MnFeO₂ [Fdd2, no. 43] | r²SCAN+U | volume per atom: 12.7 Å3/atom
Ba2Ge [Pnma] | PBE | volume per atom: 39.4 Å3/atom [measured: volume = 38.42 Å³/atom (diffraction)]